Computed values

1. MgMoN2 (P63/mmc), +2% uniaxial strain along [0001], other dimensions held: BEEF-vdW strain energy 5.900 meV atom⁻¹, axial stress under uniaxial loading (tensile positive) 9.725 GPa
2. SrInAlTe2Se2 (Pnc2): DFT (PBEsol) (remark: doubtful) mean clamped-ion dielectric constant 7.919, mean long-wavelength refractive index 2.814
3. elemental silicon-III, +3% uniaxial strain along [001]: SG4 (remark: doubtful: differences from other cells or methods may come from unequal k-meshes, smearings or other settings; without LO-TO splitting) ω_max(Γ) 462 1/cm; vs measured: unstrained Si (diamond, Fd-3m): highest zone-centre phonon 519.5 cm⁻¹ (Raman)
4. CuRh2Al (Fm-3m): DFT (LDA) computed bandgap 0.0 eV
5. ordered Sr0.5Ba0.5Br (R-3m): r2SCAN+D3(BJ) density of states within about 0.2 eV of the Fermi energy 0.565 states/eV per atom, average vF 2.353 10⁵ m/s
6. hexagonal La2O3 (P-3m1): vdW-DF3-opt2 V/N 16 Å3/atom; vs measured: La2O3 (Ia-3): volume 18.62 Å³/atom (diffraction)
7. tau-manganese aluminum (P4/mmm), -0.8% biaxial strain in the (110) plane: r2SCAN+SOC density of states within about 0.2 eV of the Fermi energy 0.506 states/eV per atom, largest atomic spin magnetic moment 2.810 μ_B, maximum absolute local orbital moment 0.013 μ_B; vs measured: unstrained MnAl (τ, P4/mmm): ordered moment 1.94 μB (for Mn)
8. Ni7Al (I4/mmm): MS-B86bl magnetic moment per atom 0.4 μB/atom
9. SrPtZn (P63/mmc): SevenNet-l3i5 (machine-learned potential) ΔHf -0.7 eV atom⁻¹
10. Sr2BiBr2 (I4/mmm): hybrid DFT (HSE06) (remark: without LO-TO splitting) ω_max(Γ) 169 1/cm
11. CaMgAg4 (F-43m): DFT (PBEsol) ΔHf -0.2 eV atom⁻¹
12. LaRhF6 (R-3): DFT (PBEsol) (remark: doubtful) a-axis lattice constant 5.716 Å, cell length c 14.83 Å, mass per unit volume 4.222 g/cm3
13. Ca3MoO6 (R-3): DFT (r2SCAN) V/N 14 Å3/atom
14. α-stannous sulfide (Pnma), +3% biaxial strain in the (001) plane, other dimensions held: hybrid DFT (HSE06) average distance from each atom to its closest neighbor 2.605 Å, shortest Sn nearest-neighbour distance 2.605 Å, distance from Sn to its farthest first-shell neighbor 2.675 Å
15. ordered Ta0.125Nb0.875 (P4/mmm): MACE-MPA-0 (machine-learned potential) (remark: without LO-TO splitting) ω_max(Γ) 209 1/cm
16. Cu3AsS4 (P-43m), +2% uniaxial strain along [110], other dimensions held: HISS (remark: doubtful) computed bandgap 0.9 eV; vs measured: unstrained Cu3AsS4 (phase not stated): band gap 1.24 eV (298 K)